Calculated properties

| Compound | Symmetry | Case | Theory | Remark | Result | measured |
|---|---|---|---|---|---|---|
| ZnAl2O4 spinel | Fd-3m | Pt substituting for Al, 1 in 8 | hybrid DFT (HSE06) | - | calculated widest gap near the Fermi level 2.209 eV; calculated gap between filled and empty levels 2.209 eV; net spin moment of the cell 1 μB; largest spin moment on one atom 0.560 μB | - |
| rhombohedral lithium metaniobate | R3c | copper dopant on a lithium site, with 7.14% copper | GW (G0W0@r2SCAN) | - | calculated widest gap near the Fermi level 2.965 eV; calculated gap between filled and empty levels 2.965 eV | undoped LiNbO3 (ferroelectric, congruent, R3c): optical gap = 3.94 eV (UV-VIS absorption) |
| InGa4Al3Se8 | P3m1 | silicon dopant on an aluminum site (site 1 of 3), sublattice concentration 1/12 | HISS | doubtful | calculated widest gap near the Fermi level 1.111 eV; net spin moment of the cell 0.500 μB; largest spin moment on one atom 0.034 μB | - |
| MgPd3O6 | Cmmm | neutral Mg vacancy, 40-atom cell | DFT (r2SCAN) | - | calculated widest gap near the Fermi level 0.387 eV; calculated gap between filled and empty levels 0.000 eV | - |